First-principles data

1. tetragonal Ba₂Ca₂As₂O (I4/mmm): r2SCAN+rVV10 ΔHf -2.0 eV/atom
2. Sr3P4 (Fdd2): r2SCAN+rVV10 ΔHf -1.2 eV/atom
3. rhombohedral molybdenum diboride: r2SCAN meta-GGA ΔHf -0.4 eV/atom; vs observed: MoB2 (phase not stated): formation enthalpy -23 kcal/mol (298 K)
4. monoclinic Ag₂CuMnO₄ (P2/m): r2SCAN+U ΔHf -1.0 eV/atom
5. rhombohedral AgSn₂(PO₄)₃ (R3̄c): r2SCAN meta-GGA ΔHf -2.1 eV/atom
6. YCoTeO6 (P-31c): r2SCAN+U ΔHf -2.1 eV/atom
7. BaBr2·2H2O (C2/c): r2SCAN meta-GGA ΔHf -1.6 eV/atom; vs observed: formation enthalpy -1366 kJ/mol for BaH4(BrO)2 (table of standard values taken from Lange's Handbook)
8. LiScF4 (I41/a): r2SCAN meta-GGA ΔHf -3.9 eV/atom